We ran PBEsol on YGaN2 (P3m1) (+1.2% biaxial strain in the (0001) plane) (remark: without LO-TO splitting) and found that its maximum zone-center phonon frequency (no LO-TO splitting) is 620 cm⁻¹.

We ran PBEsol on hexagonal RbLi4La intermetallic (#191) (ε_[0001] = -3%, uniaxial) (remark: without LO-TO splitting) and found that its maximum zone-center phonon frequency (no LO-TO splitting) is 313 cm⁻¹.

When TiW2NbO8 (Pmmm) is calculated with PBE (remark: without LO-TO splitting), the maximum zone-center phonon frequency (no LO-TO splitting) is 706 cm⁻¹.

When trigonal Be2Cd2HgSe5 (beryllium cadmium mercury selenide) (#156) is calculated with PET-MAD-S 1.6 (machine-learned potential) (remark: without LO-TO splitting), the maximum zone-center phonon frequency (no LO-TO splitting) is 547 cm⁻¹.

We ran PBE on trigonal MgZnO2 (magnesium zinc oxide) (#156) (ε_[11-20] = -2.4%, uniaxial) (remark: without LO-TO splitting) and found that its maximum zone-center phonon frequency (no LO-TO splitting) is 524 cm⁻¹.

We ran MACE-MPA-0 (machine-learned potential) on trigonal CrWSb2 (chromium tungsten antimonide) (#164) (remark: doubtful: it relaxed to a cell whose proportions differ from the given one's by over 8%; without LO-TO splitting) and found that its maximum zone-center phonon frequency (no LO-TO splitting) is 219 cm⁻¹.

When a 2D sheet of TiSnSSe3 (-2% uniaxial strain along the shortest lattice vector) is calculated with PBE (remark: without LO-TO splitting), the maximum zone-center phonon frequency (no LO-TO splitting) is 343 cm⁻¹.

We ran PET-OMAD-S (machine-learned potential) on orthorhombic Zr3W3Zn4 intermetallic (#38) (remark: without LO-TO splitting) and found that its maximum zone-center phonon frequency (no LO-TO splitting) is 320 cm⁻¹.

When gallium arsenide (-1.5% isotropic strain within the (001) plane) is calculated with r2SCAN (remark: without LO-TO splitting), the maximum zone-center phonon frequency (no LO-TO splitting) is 271 cm⁻¹. Experimentally, unstrained GaAs (F-43m) has a highest zone-centre phonon of 269 cm⁻¹ (far-infrared ellipsometry).

We ran MACE-MPA-0 (machine-learned potential) on YAlO3 (R32) (remark: without LO-TO splitting) and found that its maximum zone-center phonon frequency (no LO-TO splitting) is 676 cm⁻¹.

When CaI2 (Pnnm) (+0.8% uniaxial strain along [010]) is calculated with r2SCAN (remark: without LO-TO splitting), the maximum zone-center phonon frequency (no LO-TO splitting) is 190 cm⁻¹.

When a 2D sheet of zirconium ditelluride is calculated with PBE (remark: without LO-TO splitting), the maximum zone-center phonon frequency (no LO-TO splitting) is 210 cm⁻¹.